LaCeH6 (space group R-3m), +1.5% biaxial strain in the (11-20) plane by GGA-PBE → DOS spin polarization near E_F 99.07 %, largest on-site spin moment 0.947 Bohr magnetons, elastic strain energy 2.352 meV/atom, average in-plane stress (tensile positive) 2.667 GPa
alpha-quartz SiO2 (space group P3221), -0.8% biaxial strain in the (0001) plane by PBE0@PBE → calculated direct gap E_g,dir 8.640 eV [observed: unstrained SiO2 (P42/mnm): optical gap = 8.75 eV (single crystal, 290 K, optical absorption threshold)]